Calculated properties

According to DFT (PBE), tetragonal CoCuAl2 in P4/mmm has a density of 5.860 g/cc, a mean nearest-neighbor separation of 2.505 Å, a unit-cell edge length a of 2.893 Å, a c-axis lattice parameter of 5.974 Å and an avg. NN distance at the Cu site (8 neighbors) of 2.592 Å. At the DFT (PBEsol) level, hexagonal ScTaC2 in P63/mmc shows a density of 9.083 g/cc, a mean nearest-neighbor separation of 2.234 Å, a unit-cell edge length a of 3.199 Å, a c-axis lattice parameter of 10.31 Å and an avg. NN distance at the C site (6 neighbors) of 2.253 Å. At the DFT (PBE) level, rhombohedral cadmium titanium oxide in R3c shows a density of 5.902 g/cc, a mean nearest-neighbor separation of 1.948 Å, a unit-cell edge length a of 5.400 Å, a c-axis lattice parameter of 13.92 Å and an avg. NN distance at the Cd site (6 neighbors) of 2.363 Å. In the lab, CdTiO3 (orthorhombic, Pnma) shows a density of 6.5 g/cm³ (298 K). According to DFT (PBEsol), ZrHfSiO6 in P2221 (P2221 order with 0% unlike pairs) has a density of 3.514 g/cc, a mean nearest-neighbor separation of 1.768 Å, a unit-cell edge length a of 6.386 Å, a unit cell dimension b of 9.745 Å and a c-axis lattice parameter of 5.981 Å. At the DFT (PBE) level, monoclinic ordered Mg0.875Cd0.125O in P2/m shows a density of 4.203 g/cc, a mean nearest-neighbor separation of 2.130 Å, a unit-cell edge length a of 5.304 Å, a unit cell dimension b of 3.052 Å, a c-axis lattice parameter of 10.18 Å and a conventional unit cell angle β of 100.0 °. According to DFT (PBE), hexagonal TiNbVN3 in P-6m2 (P-6m2 order with 14% unlike pairs) has a density of 6.593 g/cc, a mean nearest-neighbor separation of 2.134 Å, a unit-cell edge length a of 2.875 Å and a c-axis lattice parameter of 16.45 Å. According to PBE+D3(BJ), hexagonal hafnium diselenide in P63/mmc has a density of 7.705 g/cc, a mean nearest-neighbor separation of 2.685 Å, a unit-cell edge length a of 3.632 Å, a c-axis lattice parameter of 12.70 Å and a shortest interatomic distance involving Hf of 2.685 Å. As measured, HfSe2 (P-3m1) has a density of 7.46 g/cm³. According to DFT (PBEsol), AlB2-type ThNi2 has a density of 10.98 g/cc, a mean nearest-neighbor separation of 2.558 Å, a unit-cell edge length a of 4.060 Å, a c-axis lattice parameter of 3.700 Å and an avg. NN distance at the Ni site (3 neighbors) of 2.344 Å. Measurements on ThNi2 (P6/mmm) find a = 3.965, c = 3.856 Å (diffraction). According to r2SCAN meta-GGA, monoclinic Li4GeCO6 in C2 has a density of 2.954 g/cc, a mean nearest-neighbor separation of 1.638 Å, a unit-cell edge length a of 9.374 Å, a unit cell dimension b of 5.314 Å, a c-axis lattice parameter of 5.656 Å and a conventional unit cell angle β of 123.7 °. At the DFT (PBEsol) level, tetragonal Sr2TiZrO6 in P4/mmm shows a density of 5.228 g/cc, a mean nearest-neighbor separation of 2.134 Å, a unit-cell edge length a of 4.036 Å, a c-axis lattice parameter of 8.002 Å and an avg. NN distance at the Ti site (6 neighbors) of 1.981 Å. At the DFT (PBEsol) level, orthorhombic HAlO2 in Pmn21 shows a density of 3.562 g/cc, a mean nearest-neighbor separation of 1.361 Å, a unit-cell edge length a of 2.841 Å, a unit cell dimension b of 4.186 Å, a c-axis lattice parameter of 4.703 Å and a shortest interatomic distance involving Al of 1.885 Å. When it is measured, the density is 3.533 g/cm³ (δ) and a = 2.832, b = 4.224, c = 4.713 Å (diffraction, on the paper's own axes). According to DFT (PBEsol), L12 Pd3Sn in Pm-3m has a density of 11.57 g/cc, a mean nearest-neighbor separation of 2.811 Å, a unit-cell edge length a of 3.976 Å and an avg. NN distance at the Pd site (12 neighbors) of 2.811 Å. As measured, Pd3Sn (Pm-3m) has a = 3.978 Å (ordered Cu3Au type). At the DFT (PBEsol) level, orthorhombic RhPtCuAl3 in Pmmm shows a density of 7.691 g/cc, a mean nearest-neighbor separation of 2.463 Å, a unit-cell edge length a of 2.812 Å, a unit cell dimension b of 4.158 Å, a c-axis lattice parameter of 8.170 Å and an avg. NN distance at the Rh site (8 neighbors) of 2.527 Å. According to r2SCAN meta-GGA, monoclinic Hf3NbO8 in P2/m has a density of 8.519 g/cc, a mean nearest-neighbor separation of 2.055 Å, a unit-cell edge length a of 4.833 Å, a unit cell dimension b of 3.165 Å, a c-axis lattice parameter of 9.638 Å and a conventional unit cell angle β of 90.52 °. At the DFT (PBEsol) level, RbB3C5 in Amm2 shows a density of 2.209 g/cc, a mean nearest-neighbor separation of 1.644 Å, a unit-cell edge length a of 5.713 Å, a unit cell dimension b of 4.910 Å, a c-axis lattice parameter of 9.535 Å and an avg. NN distance at the Rb site (12 neighbors) of 3.237 Å. At the DFT (PBE) level, trigonal CdMgSSe in P3m1 shows a density of 3.897 g/cc, a mean nearest-neighbor separation of 2.555 Å, a unit-cell edge length a of 4.212 Å, a c-axis lattice parameter of 6.871 Å and an avg. NN distance at the Mg site (4 neighbors) of 2.542 Å. According to DFT-LDA, trigonal ordered Ga0.5In0.5Sb in P3m1 has a density of 5.788 g/cc, a mean nearest-neighbor separation of 2.673 Å, a unit-cell edge length a of 4.410 Å, a c-axis lattice parameter of 7.293 Å and an avg. NN distance at the In site (4 neighbors) of 2.762 Å. At the DFT (PBE) level, rhombohedral InGaCdO4 in R3m shows a density of 6.429 g/cc, a mean nearest-neighbor separation of 2.067 Å, a unit-cell edge length a of 3.431 Å, a c-axis lattice parameter of 27.43 Å and an avg. NN distance at the Cd site (4 neighbors) of 2.188 Å. According to DFT (PBEsol), Ni in I4/mmm has a density of 9.297 g/cc, a mean nearest-neighbor separation of 2.399 Å, a unit-cell edge length a of 2.894 Å, a c-axis lattice parameter of 2.503 Å and an avg. NN distance at the Ni site (10 neighbors) of 2.420 Å. Experimentally, Ni (α) has a density of 8.9 g/cm³ (293 K). At the r2SCAN meta-GGA level, rhombohedral CuZnO2 in R3m shows a density of 5.827 g/cc, a mean nearest-neighbor separation of 1.945 Å, a unit-cell edge length a of 3.195 Å, a c-axis lattice parameter of 31.12 Å and an avg. NN distance at the Cu site (4 neighbors) of 1.945 Å. According to DFT (PBE), Ga5AlP6 in Pm has a density of 3.726 g/cc, a mean nearest-neighbor separation of 2.382 Å, a unit-cell edge length a of 6.740 Å, a unit cell dimension b of 3.894 Å, a c-axis lattice parameter of 9.534 Å and a conventional unit cell angle β of 90.02 °. According to DFT (PBE), rhombohedral Cd4Hg3SeTe6 in R3m has a density of 6.294 g/cc, a mean nearest-neighbor separation of 2.836 Å, a unit-cell edge length a of 4.662 Å, a c-axis lattice parameter of 79.72 Å and an avg. NN distance at the Hg site (4 neighbors) of 2.872 Å. According to DFT (PBEsol), cubic GdLaPd4 in F-43m has a density of 10.61 g/cc, a mean nearest-neighbor separation of 2.864 Å, a unit-cell edge length a of 7.675 Å and an avg. NN distance at the Pd site (6 neighbors) of 2.713 Å. According to DFT (PBE), Mg6BSi2 in P-62m has a density of 2.203 g/cc, a mean nearest-neighbor separation of 2.638 Å, a unit-cell edge length a of 7.066 Å, a c-axis lattice parameter of 3.710 Å and a mean first-shell distance at the Mg site of 2.907 Å.